Computed values

DFT-r2SCAN predicts that Co1 Ni2 Pd6 Sn3 [C2/m] has a magnetic moment per atom of 0.14 μB per atom.

mBEEF gives L12 FePt3 (+1.6% uniaxial strain along [111], other dimensions held) (remark: not the ground state) a magnetic moment per atom of 1.11 μB per atom. Measurements on unstrained Fe0.25Pt0.75 (alloy, Fm-3m) find a saturation moment per atom of 0.94 μB (4.2 K, magnetization).

DFT-PBEsol predicts that Ag1 Fe1 Pt6 [I4/mmm] has a magnetic moment per atom of 0.00 μB per atom.

BEEF-vdW gives Cu6 Fe2 S8 Zr1 [P-4m2] (remark: not the ground state) a magnetic moment per atom of 0.38 μB per atom.

DFT-PBEsol gives Mg1 Ni2 O4 [Cmcm] (on the lattice of MgTi2O4) a magnetic moment per atom of 0.28 μB per atom.

DFT-PBEsol predicts that Fe5 Ir1 [P4/mmm] has a magnetic moment per atom of 1.94 μB per atom.

DFT-r2SCAN gives Co3NiAl2 [Cm] (-0.8% biaxial strain in the (100) plane) a magnetic moment per atom of 0.81 μB per atom.

DFT-r2SCAN gives Gd2CoAl4Si2 [I4/mmm] (+3% shear strain between [110] and [001]) a magnetic moment per atom of 1.61 μB per atom.

DFT-r2SCAN predicts that RbZnCrF6 [P312] has a magnetic moment per atom of 0.33 μB per atom.

DFT-PBEsol predicts that Ru3RhCo6 [P3m1] (+3% uniaxial strain along [1-100]) (remark: doubtful) has a magnetic moment per atom of 0.77 μB per atom.

PBEsol+SOC predicts that Sc3CoPt2 [P4/mmm] (at 12 GPa) (remark: doubtful) has a magnetic moment per atom of 0.04 μB per atom.

DFT-r2SCAN predicts that Al1 Co4 Hf3 [R-3m] (on the lattice of Hf3Ru4Al) has a magnetic moment per atom of 0.38 μB per atom.

v2-sregTM predicts that Fe4 Mn1 Pd4 Pt3 [Pmmm] (remark: not the ground state) has a magnetic moment per atom of 1.54 μB per atom.

TASK predicts that Mo2 Re1 Se4 Te2 [P3m1] has a magnetic moment per atom of 0.10 μB per atom.

DFT-HSE06 gives Co3 Pd5 [P4/mmm] (+3% biaxial strain in the (001) plane, other dimensions held) a magnetic moment per atom of 1.03 μB per atom.

MVS predicts that Mn1 Ni1 S2 [R-3m] (remark: doubtful) has a magnetic moment per atom of 0.67 μB per atom.

DFT-PBEsol gives UNi2B2C [I4/mmm] a magnetic moment per atom of 0.00 μB per atom.

r²SCAN+rVV10 gives Fe2 Ge1 Mn1 Si1 [P2/m] a magnetic moment per atom of 1.47 μB per atom.

DFT-r2SCAN gives Fe9 Hf2 Sc1 [R-3m] (-3% uniaxial strain along [0001]) a magnetic moment per atom of 1.47 μB per atom.

DFT-r2SCAN predicts that Co4AuSn5 [P4/mmm] has a magnetic moment per atom of 0.36 μB per atom.

HSE06+D3(BJ) predicts that S3 Se5 Ti3 V1 [P3m1] (-1.5% uniaxial strain along [1-100]) has a magnetic moment per atom of 0.09 μB per atom.

PBEsol+SOC gives Co2 Sn1 V1 [Fm-3m] a magnetic moment per atom of 0.73 μB per atom. As measured, Co2 Sn1 V1 (Fm-3m) has a saturation moment per atom of 0.3 μB (L2_1).

DFT (LDA) predicts that Co2Ag3Al3 [P4/mmm] (at 7.5 GPa) has a magnetic moment per atom of 0.04 μB per atom.

DFT-r2SCAN predicts that Ti4CoCu [P4/mmm] has a magnetic moment per atom of 0.12 μB per atom.

DFT-PBEsol predicts that TiMnO4 [P21/c] (+2% biaxial strain in the (001) plane) has a magnetic moment per atom of 0.00 μB per atom.

DFT (LDA) predicts that Cl3 Cr1 [Pm-3m] (on the lattice of MoCl3) has a magnetic moment per atom of 0.75 μB per atom. Measurements on unstrained Cl3 Cr1 (rhombohedral low-temperature phase, R-3) find a saturation moment per atom of 0.75 μB (in a saturating field, 2 K, magnetization).

rev-vdW-DF2 gives Se8 V1 W3 [P-6m2] (-0.8% biaxial strain in the (10-10) plane) a magnetic moment per atom of 0.07 μB per atom.

DFT-PBEsol gives Ba3 Co2 O9 Sr1 [P-3m1] (on the lattice of Ba3SrIr2O9) a magnetic moment per atom of 0.27 μB per atom.

DFT-PBEsol gives Hf1 Mn1 Pt1 [I4mm] a magnetic moment per atom of 0.00 μB per atom.

DFT (LDA) gives Cr1 O6 Rb1 Te1 [P312] a magnetic moment per atom of 0.11 μB per atom.

LMBJ gives La1 Mn1 O6 Sb1 [P312] a magnetic moment per atom of 0.33 μB per atom.

DFT-r2SCAN predicts that Cr2 Si2 Y1 [I4/mmm] (-2% biaxial strain in the (001) plane) has a magnetic moment per atom of 0.00 μB per atom.